Simulation summary

## monoclinic Sc3SiTe2 (010) (C2/m), 12.0 Å thick
HSE12 results
work function: 3.6 eV

## monoclinic Hf3In2PdPt2Zn (Cm), neutral zinc interstitial, 27-atom host supercell
DFT-PBEsol results
remark: doubtful: it relaxed to a cell whose proportions differ from the given one's by over 8%
density of states within about 0.4 eV of the Fermi level: 0.400 states/eV per atom

## rhombohedral BrHIY (R3m), isolated sheet, 2 layers thick
HSE06+D3 results
height between the outermost atoms: 11.57 Å
mean spacing of the layers: 7.574 Å

## rhombohedral Au2SbTe (11-20) (R-3m), 4.0 Å thick
mTASK results
remark: doubtful
density of states within about 0.2 eV of the Fermi level: 0.283 states/eV per atom

## cubic Ag4LaSn (F-43m), neutral vacancy on the lanthanum sublattice, 24-atom host supercell
DFT-r2SCAN results
density of states within about 0.4 eV of the Fermi level: 0.297 states/eV per atom

## Zn2GeO4 (I-42d)
SevenNet-0 (machine-learned potential) results
volume: 13 Å³/atom
lab value: Zn2GeO4 (R-3): volume = 13.41 Å³/atom (diffraction)

## monoclinic S4Sb6Te5 (Cm), isolated sheet, number of layers: 1
HSE06+D3(BJ) results
theoretical smallest direct gap: 1.250 eV
hole mass (harmonic mean over directions): 0.452 m_e

## tetragonal Hf5Ni4TiZn2 (I4/mmm)
PET-OMat-S (machine-learned potential) results
volume: 16 Å³/atom